Simulation summary

crystal	space group	case	observed	method	result
InGaS2	R3m	-	-	r²SCAN+rVV10	density ρ 4.33 g/cc; atomization energy per atom 3.65 eV per atom
Na4Hg3O4	P4/mmm, No. 123	-	-	r²SCAN+rVV10	cell volume per atom 16.3 Å3/atom
tetragonal potassium dioxide	-	-	-	PBE	maximum local moment m_max 0.32 μB; saturation magnetic polarisation J_s 0.22 T; Fermi-level spin polarization magnitude 100 %; lowest energy among non-FM spin configurations, referenced to FM 34 meV per magnetic atom
Rb2BiTaO6	Fm-3m, No. 225	-	-	r²SCANh	cell volume per atom 13.8 Å3/atom
β-strontium carbodiimide	R-3m, No. 166	-	-	r2SCAN	density ρ 3.08 g/cc; energy relative to the most stable decomposition products -415 meV/atom; atomization energy per atom 5.73 eV per atom
KMnCl2F	P4/mmm, No. 123	-	-	r²SCAN+U	maximum local moment m_max 4.11 μB; saturation magnetic polarisation J_s 0.00 T; lowest energy among non-FM spin configurations, referenced to FM -38 meV per magnetic atom
ZrNiBi	F-43m	-	-	PBE	net spin moment 0.00 Bohr magnetons per atom
potassium tin tribromide (KSnBr3)	R3c, No. 161	-	-	r²SCAN+rVV10	density ρ 3.64 g/cc; energy relative to the most stable decomposition products 37 meV/atom; atomization energy per atom 3.04 eV per atom
CrWO4	I41md, No. 109	-	-	r²SCAN+U	net spin moment 0.67 Bohr magnetons per atom
ZrTi2N3I3	Pmmn, No. 59	-	-	r²SCAN+rVV10	heat of formation -1.46 eV per atom
glaserite-type Na3Fe(PO4)2	-	-	-	r²SCAN+U	heat of formation -2.40 eV per atom
Os2HfGe	Fm-3m	no spin	-	r2SCAN	density ρ 17.06 g/cc; atomization energy per atom 6.93 eV per atom; density of states at the Fermi energy 0.025 per eV per atom
Fe3ZnGe2	P6/mmm	-	-	r2SCAN	density ρ 7.15 g/cc; atomization energy per atom 3.86 eV per atom; density of states at the Fermi energy 0.438 per eV per atom
Na4BaO3	I-4m2, No. 119	-	-	r2SCAN	cell volume per atom 16.9 Å3/atom
HfTaCo2	Fm-3m	-	-	r2SCAN	incompressibility 184 GPa
Tl2Pt3Se4	Fmmm	-	-	HSE06	theoretical band-gap energy 0.76 eV
VSBr	P-3m1	-	-	r²SCAN+rVV10	density ρ 4.10 g/cc; atomization energy per atom 4.30 eV per atom
Tl2ZnBr4	P21, No. 4	-	-	HSE06	theoretical smallest direct gap 4.27 eV
delafossite-type NdCuO2	-	compare: mixture	-	RPBE against the same mixture	RPBE energy relative to the mixture of competing phases -47 meV/atom
Nb6Zn7	R-3m	no spin	-	r2SCAN	heat of formation -0.20 eV per atom
AlO(OH)·H2O	Pc	-	AlH3O3 (P21/c): volume 7.39 Å³/atom (diffraction)	r²SCAN+rVV10	cell volume per atom 7.2 Å3/atom
K2MnO2	Immm, No. 71	-	-	HSE06	heat of formation -1.37 eV per atom
CdZn(OH)4	Pc, No. 7	-	-	r²SCAN+D4	heat of formation -1.21 eV per atom
Ag3Te4Cl	R3m, No. 160	-	-	HSE06	theoretical smallest direct gap 1.24 eV